Q: What does PET-MAD-S 1.6 (machine-learned potential) give for WC-type tantalum carbide?
A: The atomic volume is 11.6 Å³/atom.
Experimentally, TaC (Fm-3m) has a volume of 11.04 Å³/atom (diffraction).

Q: What does DFT-PBE give for zinc telluride [P6_422]?
A: The enthalpy of formation is -0.31 eV per atom.
Measurements on ZnTe (F-43m) find a formation enthalpy of -28.1 kcal/mol (298 K).

Q: What does PBE+D3(BJ) give for CdSnCu2O4 [C2]?
A: The total magnetic moment per atom is 0.04 μ_B/atom.

Task: estimate the DFT-PBEsol result for ZrTa2W2Cr [C2/m].
Answer: mass density 14.31 g/cm3, average distance from each atom to its closest neighbor 2.698 Å, unit-cell parameter a 8.769 Å, lattice parameter b 5.274 Å, c 5.149 Å and cell angle beta (conventional cell) 121.8 degrees

Task: estimate the DFT-PBE result for Ga4AsPSb2 [P-4m2] (sheared by +3.38% between the [110] and [001] axes).
Answer: ΔE vs. the undeformed cell 3.796 meV per atom and τ_shear 1.393 GPa

Task: estimate the rVV10 result for Ge4SSe2Te [Pm] (+0.75% isotropic strain within the (001) plane).
Answer: computed direct gap Eg,dir 0.758 eV

Task: estimate the DFT-PBE result for Sc7InN8 [C2/m] (+1% isotropic strain within the (010) plane).
Answer: unit-cell parameter a 11.23 Å, lattice parameter b 6.385 Å, c 5.613 Å, mass density 4.741 g/cm3, average distance from each atom to its closest neighbor 2.244 Å and shortest In–neighbor distance in the first coordination shell 2.331 Å

Task: estimate the BLYP+D3(BJ) result for wurtzite cadmium oxide (remark: without LO-TO splitting).
Answer: highest-frequency Γ mode without LO–TO splitting 448 cm⁻¹
In experiments on CdO (rocksalt, Fm-3m), the highest zone-centre phonon is 262 cm⁻¹ (infrared measurements).

Q: What does DFT-PBE give for Ba3SrO4 [Pm-3m] (+3% uniaxial strain parallel to [001])?
A: The atomic volume is 20.9 Å³/atom.

Q: What does DFT-PBEsol give for CCr2 [P-3m1]?
A: The density of states within about 0.2 eV of the Fermi energy is 0.724 states/eV per atom and the ⟨vF⟩ is 3.787 10⁵ m/s.

Task: estimate the DFT (LDA) result for Ta2NbSi6 [C222] ((001)-plane biaxial strain: -1.5%, cell clamped out of plane) (remark: doubtful: it includes the strain energy of another functional's geometry).
Answer: ΔE vs. the undeformed cell -10.56 meV per atom

Task: estimate the DFT-PBE result for ScBiO2Te [I4mm].
Answer: lowest Γ-point phonon frequency excluding acoustic modes (imaginary reported as negative) 35.23 cm⁻¹

Task: estimate the PET-OMat-S (machine-learned potential) result for VW3Ge2Si6 [Cm] (-2% isotropic strain within the (100) plane).
Answer: ΔE vs. the undeformed cell 14.99 meV per atom and mean in-plane stress (negative in compression) -8.941 GPa

Q: What does MACE-MPA-0+D3(BJ) (machine-learned potential) give for MoSSe [P-3m1]?
A: The incompressibility is 69 GPa.

Q: What does SevenNet-0 (machine-learned potential) give for rock-salt ytterbium monoselenide [Fm-3m]?
A: The atomic volume is 25.9 Å³/atom.
Experiment gives it a volume of 26.09 Å³/atom (diffraction).

Task: estimate the PBE+D3(BJ) result for Al3P2As [P3m1].
Answer: atomic volume 21.1 Å³/atom

Q: What does DFT-PBE give for RuRhCo2 [P3m1]?
A: The total magnetic moment per atom is 0.75 μ_B/atom.

Q: What does DFT-PBE give for HfMo2N3 [P-6m2] (+1.5% isotropic strain within the (10-10) plane)?
A: The c is 17.43 Å, the mass density is 10.45 g/cm3, the average distance from each atom to its closest neighbor is 2.223 Å, the shortest Mo–neighbor distance in the first coordination shell is 2.204 Å, the maximum first-shell bond length around molybdenum is 2.228 Å and the εzz (z normal to the (10-10) plane) is -0.962 %.

Q: What does SCC-DFTB (tight binding) give for silicon-XII?
A: The computed direct gap Eg,dir is 0.825 eV.
In the lab, Si (Fd-3m) shows a smallest direct gap of 3.35 eV (298 K, unstrained, E0' transition at zone centre).

Q: What does LAK give for LiAlTi2O6 [Pmm2] (at the lattice parameters of LiAlZr2O6) (remark: doubtful: the cells may differ in a second way, such as a distortion that only some of them made, so their differences needn't come from the stated change)?
A: The conduction-band effective mass is 2.25 m_e.

Task: estimate the PET-OMat-S (machine-learned potential) result for TiMoCr2 [Fm-3m].
Answer: enthalpy of formation -0.01 eV per atom

Q: What does PET-OMAD-S (machine-learned potential) give for CaMg14Ta [P-6m2]?
A: The isotropic shear modulus μ (Hill approximation) is 19.96 GPa, the modulus of elasticity (Hill average) is 51.17 GPa, the c11 is 67.42 GPa, the c12 is 36.03 GPa, the c13 is 15.89 GPa and the c33 is 81.56 GPa.

Q: What does DFT-PBE give for ferruccite (sodium fluoroborate) (sheared by +3.6% between the [010] and [001] axes)?
A: The ΔE vs. the undeformed cell is 0.673 meV per atom and the τ_shear is 0.468 GPa.

Task: estimate the DFT-HSE06 result for ilmenite-type manganese metagermanate [R-3] (-3.6% uniaxial strain parallel to [0001]).
Answer: computed bandgap 3.38 eV